Simulation summary

Calculations on InBBi2 in R3m, rhombohedral (lattice parameters set to InBSb2 values) with DFT-PBEsol yield a mean distance to the closest neighbouring atom of 2.440 Å and an average distance from the Bi site to its first coordination shell of 2.397 Å. With LAK, we obtain for Co4NiSi10 in Immm, orthorhombic (remark: doubtful: it includes the strain energy of another functional's geometry) an E_f of -0.20 eV per atom. With DFT-PBEsol, we obtain for CoNi2RhAl4 in Imma, orthorhombic a calculated electronic band gap of 0.00 eV. With DFT-r2SCAN, we obtain for a sheet of tin monosulfide (SnS) (lattice parameters set to PbS values) an E_vac − E_CBM of 3.16 eV. Calculations on K2NiF4-type dicalcium silicate with DFT-PBE yield a calculated electronic band gap of 4.35 eV. Calculations on ordered PtS0.5Se1.5 in P3m1, trigonal with PBE+D3(BJ) yield a DOS within ~0.4 eV of EF of 0.233 states/eV per atom. Calculations on 2H-aluminum nitride (biaxial ε∥ = +1%, (0001) plane) with MEAM (force field) yield a volume of 10.5 Å³ per atom. Experimentally, unstrained AlN (P63mc) has a volume of 10.43 Å³/atom (diffraction). Calculations on Zn4Ga2O7 in P63/mmc (+1.5% uniaxial strain along [11-20], other dimensions held) with DFT-PBEsol yield an electron band mass of 0.17 m_0. With PBE+U+D3(BJ)-ATM, we obtain for ZnSn3O4 in I4mm, tetragonal (+1% [001] uniaxial strain) a directionally averaged hole effective mass (harmonic mean) of 1.172 m_0, an energy difference ΔE with respect to the unstrained lattice of 0.181 meV/atom and a σ (uniaxial, tension positive) of 0.300 GPa. With rev-vdW-DF2, we obtain for Pt3SSe5 in P3m1, trigonal a DOS within ~0.2 eV of EF of 0.214 states/eV per atom. Calculations on In2GaAlS6 in Cm, monoclinic with DFT-PBEsol yield an electron band mass of 0.17 m_0. Calculations on ordered CuSe0.5Te0.5 in P-6m2, hexagonal (+1.6% [0001] uniaxial strain) with DFT-PBEsol yield a lowest ω_opt(Γ) (< 0 if imaginary) of 89.80 cm⁻¹. With DFT-PBE, we obtain for w-boron arsenide (biaxial ε∥ = -2.4%, (0001) plane) a volume of 13.4 Å³ per atom. As measured, unstrained BAs (F-43m) has a volume of 13.63 Å³/atom (diffraction). Calculations on molybdenum sulfide selenide (MoSeS) in C2/m, monoclinic (biaxial ε∥ = -2%, (100) plane) with PBE+D3(BJ) yield a calculated lowest direct bandgap of 1.206 eV. With PBE+D3, we obtain for wurtzite silicon carbide (from an initial WZ structure) a relative energy vs. the Pmma polymorph of -804.8 meV/atom. With DFT-PBE, we obtain for Na3Cl2Br in Immm a lowest ω_opt(Γ) (< 0 if imaginary) of 79.00 cm⁻¹ and an average electronic part of the relative permittivity of 2.603. With DFT-PBEsol, we obtain for Sn3P4 in P63/m, hexagonal a volume of 28.8 Å³ per atom. With DFT (LDA), we obtain for AlB2-type tantalum diboride a DOS within ~0.2 eV of EF of 0.308 states/eV per atom and an avg. Fermi velocity vF of 9.214 10⁵ m/s. With DFT-PBEsol, we obtain for B1 chromium nitride (remark: not the ground state) a DOS within ~0.2 eV of EF of 1.162 states/eV per atom, an avg. Fermi velocity vF of 2.500 10⁵ m/s, a spin polarization P close to the Fermi level of 55.76 %, an arithmetic mean of the Voigt and Reuss shear moduli of 97.51 GPa, an E_VRH of 251.8 GPa and a single-crystal elastic constant C11 of 432.3 GPa. Experiment gives CrN (Fm-3m) a Young's modulus of 400 GPa (298 K). Experiment gives CrN (Fm-3m) a C11 of 540 GPa (film, X-ray diffraction strain analysis of a polycrystalline coating). Calculations on RuFe3Si4 in R3 with GW (G0W0 from PBE) (remark: doubtful: the step to a band edge, which was taken from another method's bands, may not hold here) yield a calculated lowest direct bandgap of 0.184 eV. With rSCAN, we obtain for MnFe2Ni3 in P4/mmm, tetragonal (biaxial ε∥ = -1%, (001) plane) a calculated electronic band gap of 0.00 eV. Calculations on wurtzite copper hydride with DFT-PBE yield a calculated electronic band gap of 0.59 eV. With DFT-PBE, we obtain for In4PN3 in P-43m, cubic (remark: without LO-TO splitting) a maximum zone-center phonon frequency (no LO-TO splitting) of 468 cm⁻¹. With DFT-PBEsol, we obtain for TaNb3As2Bi2 in Pmm2 (+4.5% uniaxial strain along [001]) a largest Nb–ligand distance in the first coordination shell of 2.888 Å and a ⟨ε⊥⟩ of -1.342 %.